First-principles data

DFT-r2SCAN predicts that marcasite IrN₂ has a volume of 9.2 Å³/atom.
DFT (LDA) predicts that Ge3Si2C (I-4m2) has a bulk modulus of 97 GPa.
DFT-PBEsol predicts that Sn₂PbBeTe₄ (P2/m) has a volume of 28.6 Å³/atom.
DFT-PBEsol gives Nb2TiMo2 (I4/mmm) a density of states within about 0.2 eV of the Fermi level of 1.186 states/eV per atom, a shear modulus (Hill average) of 61.62 GPa, a Young's modulus (Hill average) of 167.3 GPa, an elastic constant C11 of 306.4 GPa, an elastic constant C12 of 151.0 GPa and an elastic constant C13 of 143.8 GPa.
r2SCAN+D4 gives CuAgF₆ (R3̄) (+1.2% (112̄0) biaxial strain) a magnetic moment of 0.00 μB/atom.
DFT-HSE06 gives Mg₄P₆As₁₂S (I4̄3m) a volume of 25.9 Å³/atom.
DFT (LDA) gives GaHg₂AgTe₄ (I4̄2m) (remark: without LO-TO splitting) a highest zone-center phonon of 197 cm-1.
HSEsol gives Pt₃HfS₈ (P3̄m1) a calculated band gap of 0.90 eV.
PET-OMat-S (machine-learned potential) gives VGeO₄ (I4̄) (under uniaxial strain of -2% in the [001] direction) a lowest optical phonon at the zone centre (negative if imaginary) of 119.5 cm⁻¹.
MACE-MPA-0 (machine-learned potential) predicts that Zr₃O₂S (P6₃/mmc) has a shear modulus (Hill average) of 60.18 GPa, a Young's modulus (Hill average) of 164.3 GPa, an elastic constant C11 of 271.7 GPa, an elastic constant C12 of 170.1 GPa, an elastic constant C13 of 164.0 GPa and an elastic constant C33 of 288.5 GPa.
DFT-r2SCAN gives NiV₂Si₂ (Immm) a density of 5.772 g/cm³, a mean distance to the nearest neighbour of 2.336 Å, a lattice constant a of 3.569 Å, a lattice constant b of 4.894 Å, a lattice constant c of 7.142 Å and a mean distance from the V site to its 15 nearest neighbours of 2.786 Å.
HSE12s gives Ti3Nb3W2Al4 (I4/mmm) a density of states within about 0.4 eV of the Fermi level of 0.462 states/eV per atom and a highest zone-centre vibration of the computed cell of 349.5 cm⁻¹.
optPBE-vdW predicts that RbKCu2Se2 (P-3m1) has a formation energy of -0.74 eV/atom.
DFT-PBEsol predicts that CaCN₂ (R3̄m) has a calculated band gap of 3.53 eV.
DD-RSH-CAM gives Zn₇HgS₆Se₂ (P3m1) a calculated smallest direct gap of 2.577 eV.
DFT-PBEsol predicts that PdSrAs (Cmcm) (remark: doubtful) has a density of states within about 0.4 eV of the Fermi level of 0.607 states/eV per atom.
optB88-vdW gives cubic WC (remark: doubtful) a mean Fermi velocity of 7.010 10⁵ m/s.
HSEsol predicts that FeNi2Ge (Fm-3m) has a volume of 11.4 Å³/atom.
DFT-HSE06 predicts that SnCuLu (P6₃/mmc) has a calculated band gap of 0.00 eV.
RPA@r2SCAN predicts that Ni₅Zr (Cmmm) has a formation energy of -0.22 eV/atom. In the lab, Ni5Zr (F-43m) shows a formation enthalpy of -209.9 kJ/mol (powder, calorimetry).
HISS gives Cu₂Ti (P4/nmm) a density of states within about 0.2 eV of the Fermi level of 0.427 states/eV per atom.
DFT-HSE06 gives AgPt₃Ca₂ (R3̄m) a volume of 19.4 Å³/atom.
DFT (LDA) predicts that Cs2KRbAg2Sb2 (Pm) has a volume of 34.9 Å³/atom.
HISS gives In5GaAs4Sb2 (C222) a hole mass (harmonic mean over directions) of 0.091 m_e.
DFT-r2SCAN gives Mn₃N (P6̄m2) (remark: without LO-TO splitting) a highest zone-center phonon of 591 cm-1.
DFT-r2SCAN gives Rb4Li4Te3Se (I4mm) an electron effective mass of 0.27 m_e.
DFT-r2SCAN predicts that Ni₃AgCu₂O₆ (C2/m) (remark: doubtful) has a volume of 9.9 Å³/atom.
GFN1-xTB (tight binding) predicts that TiWS2Se2 (Cm) (remark: doubtful: it relaxed to a cell whose proportions differ from the given one's by over 8%) has a density of states within about 0.2 eV of the Fermi level of 0.579 states/eV per atom, a shear modulus (Hill average) of 24.57 GPa, a Young's modulus (Hill average) of 63.25 GPa and a Poisson's ratio (Hill average) of 0.287.
DFT-HSE06 predicts that CaCsN₃O₆ (R3) has a calculated smallest direct gap of 4.825 eV.
DFT-PBEsol predicts that Al6P3AsSb2 (P3m1) (-0.5% uniaxial strain along [0001]) has a lowest optical phonon at the zone centre (negative if imaginary) of 34.98 cm⁻¹, a mean lattice thermal conductivity at 300 K of 15.77 W/(m K), a lattice thermal conductivity across the c axis at 300 K of 20.68 W/(m K) and a mean lattice thermal conductivity at 300 K with a single isotope of each element of 15.83 W/(m K).
MS-B86bl predicts that MnIrRhSn (Pmmm) (on the lattice of MnCoIrSn) (remark: doubtful: it relaxed to a cell whose proportions differ from the given one's by over 8%) has a magnetic moment of 1.17 μB/atom.
PET-OMAD-S (machine-learned potential) predicts that thortveitite-type In₂Si₂O₇ has a volume of 12.1 Å³/atom. Measurements on it find a volume of 11.89 Å³/atom (300 K, diffraction).